## NbRuPtAl in P4mm, no. 99
PET-MAD-S 1.6 (machine-learned potential) results
E_form: -0.70 eV/atom

## α-Ta2C in P-3m1, at 3 GPa
rev-vdW-DF2 results
softest optical mode frequency at q = 0 (negative if unstable): 129.0 1/cm

## bcc lithium metal, under an applied pressure of 2 GPa
MEAM (force field) results
cell volume per atom: 18.8 A^3/atom
experimental value: Li (Im-3m) at ambient pressure: volume 21.63 Å³/atom (293 K, diffraction)

## CdPbSnSe3 in P3m1, no. 156
DFT (LDA) results
remark: doubtful: it includes the strain energy of another functional's geometry
E_form: -0.46 eV/atom

## LaScInN3 in I4mm, no. 107
PET-MAD-S 1.6 (machine-learned potential) results
cell volume per atom: 14.5 A^3/atom

## barium nitride hydride in R-3m, no. 166, under biaxial strain of +0.5% in the (0001) plane
HSE06@PBE results
calculated bandgap: 2.01 eV

## cubic boron arsenide in F-43m, no. 216, under an applied pressure of 5 GPa
GW (G0W0 from PBE) results
calculated direct gap E_g,dir: 4.154 eV
experimental value: BAs (zinc blende, F-43m) at ambient pressure: smallest direct gap 4.12 eV (300 K, spectroscopic ellipsometry)

## sodium hydrogen difluoride in I4/mcm, no. 140
PET-OMAD-S (machine-learned potential) results
C44: 10.39 GPa
Poisson's ratio from the Hill-averaged bulk and shear moduli: 0.281
aggregate compressional wave velocity V_P: 4.912 km/s
transverse elastic wave velocity in the polycrystal: 2.711 km/s
Θ_D (elastic): 418.8 K

## β-lithium aluminide in Fd-3m, no. 227
DFT (LDA) results
cell volume per atom: 15.3 A^3/atom

## KCdAs in P4/nmm, no. 129
DFT-PBEsol results
C33: 43.24 GPa
C44: 12.92 GPa
Poisson's ratio from the Hill-averaged bulk and shear moduli: 0.256
aggregate compressional wave velocity V_P: 3.361 km/s
transverse elastic wave velocity in the polycrystal: 1.925 km/s
Θ_D (elastic): 212.6 K

## wurtzite ZnTe in P63mc
PET-OMAD-S (machine-learned potential) results
Θ_D (elastic): 220.5 K
experimental value: ZnTe (F-43m): Debye temperature 223 K

## diamond (carbon), under biaxial strain of +1.6% in the (001) plane
DFT-PBE results
strain energy: 10.15 meV atom⁻¹
average in-plane normal stress (+ tensile, − compressive): 17.30 GPa